Simulation summary

Task: estimate the MACE-MPA-0 (machine-learned potential) result for Hf4MoN5 (hafnium molybdenum nitride) in R-3m (remark: without LO-TO splitting).
Answer: highest zone-center phonon 470 cm-1

Task: estimate the MACE-MPA-0 (machine-learned potential) result for SiGe7 in P-43m (-1% biaxial strain in the (110) plane).
Answer: lowest optical phonon at the zone centre (negative if imaginary) 80.04 cm⁻¹

Q: What does r2SCAN give for rhombohedral elemental antimony (uniaxial [11-20] strain of +0.5%)?
A: The volume is 31.6 Å³/atom.
Measurements on unstrained Sb (R-3m) find a volume of 30.21 Å³/atom (299 K, diffraction).

Q: What does r2SCAN give for Cr2As (chromium arsenide) in P4/nmm (remark: doubtful)?
A: The magnetic moment is 0.00 μB/atom.

Q: What does PET-MAD-S 1.6 (machine-learned potential) give for ThPt2Si2 (thorium platinum silicide) in I4/mmm (biaxially strained by -3.6% in the (100) plane, cell otherwise fixed) (remark: without LO-TO splitting)?
A: The highest zone-center phonon is 520 cm-1.

Q: What does PBEsol give for Ti2Si3C5 in P3m1 (uniaxial [0001] strain of +0.5%)?
A: The lattice constant a is 3.164 Å, the lattice constant c is 13.08 Å, the density is 3.514 g/cm³, the mean distance to the nearest neighbour is 1.922 Å, the shortest distance from Si to its first shell of neighbours is 1.867 Å and the longest distance from Si to its first shell of neighbours is 1.926 Å.

Task: estimate the HSE06@PBE result for ordered CdS0.75Se0.25 in P-43m (+2% uniaxial deformation along [110], cell otherwise fixed).
Answer: calculated band gap 1.61 eV

Task: estimate the PBEsol result for TiWMoSi6 (titanium tungsten molybdenum silicide) in Fmm2.
Answer: volume 13.5 Å³/atom

Q: What does LAK give for PbGeSSe in Pmc2_1 ((010) plane strained biaxially by -0.5%) (remark: doubtful: it relaxed to a cell whose proportions differ from the given one's by over 8%)?
A: The electron effective mass is 0.39 m_e.

Q: What does PBE give for delta-tungsten mononitride?
A: The density of states within about 0.2 eV of the Fermi level is 0.530 states/eV per atom and the mean Fermi velocity is 6.909 10⁵ m/s.

Task: estimate the PBE0 result for InB3N4 in P-43m.
Answer: calculated smallest direct gap 5.437 eV

Task: estimate the PET-OMat-S (machine-learned potential) result for the Ag-In compound AgIn in P4/mmm (optimized from a Cmmm geometry).
Answer: volume 21.0 Å³/atom

Q: What does PW91 give for the Y-Au-In compound YAu4In in F-43m?
A: The calculated band gap is 0.00 eV.

Q: What does r2SCAN+rVV10 give for boron monophosphide in P-6m2 (starting from the WC-type structure)?
A: The density of states within about 0.2 eV of the Fermi level is 0.274 states/eV per atom, the mean Fermi velocity is 16.27 10⁵ m/s and the energy relative to the wurtzite structure is 1444 meV/atom.

Q: What does PBEsol give for ordered CdS0.2Se0.8 in R3m ((001) plane strained biaxially by +2%)?
A: The volume is 28.1 Å³/atom.

Task: estimate the SevenNet-l3i5 (machine-learned potential) result for EuSiCO in P3m1.
Answer: volume 16.4 Å³/atom

Q: What does r2SCAN give for Sc8InGaAl2N12 in P-1 (remark: doubtful)?
A: The static dielectric constant is 41.8.

Task: estimate the PBE+D3(BJ) result for Ta2WS6 (tantalum tungsten sulfide) in Cm (biaxially strained by +2% in the (001) plane, cell otherwise fixed).
Answer: density of states within about 0.2 eV of the Fermi level 0.542 states/eV per atom, energy relative to the unstrained cell 11.71 meV/atom and mean in-plane stress, positive in tension 5.147 GPa

Task: estimate the PBE+D3(BJ) result for ordered Mg0.5Zn0.5O in I4_1/amd.
Answer: formation energy -2.11 eV/atom

Q: What does r2SCAN give for ordered Mg0.75Zn0.25Te in Cmmm?
A: The density is 5.187 g/cm³, the mean distance to the nearest neighbour is 2.828 Å, the lattice constant a is 8.462 Å, the lattice constant b is 11.67 Å, the lattice constant c is 4.205 Å and the mean distance from the Mg site to its 6 nearest neighbours is 2.975 Å.

Task: estimate the PBEsol result for GaBP2 in R3m (uniaxial [0001] strain of -0.5%).
Answer: mean transverse strain 0.093 %

Task: estimate the LDA result for hcp chromium metal.
Answer: density of states within about 0.2 eV of the Fermi level 1.601 states/eV per atom and mean Fermi velocity 3.155 10⁵ m/s

Task: estimate the PBEsol result for ordered Sc0.5Al0.5N in Pna2_1 ((100) plane strained biaxially by -1.5%).
Answer: strain normal to the (100) plane 1.830 %

Task: estimate the LDA result for 4H-lead diiodide in P6_3mc.
Answer: lowest optical phonon at the zone centre (negative if imaginary) 16.55 cm⁻¹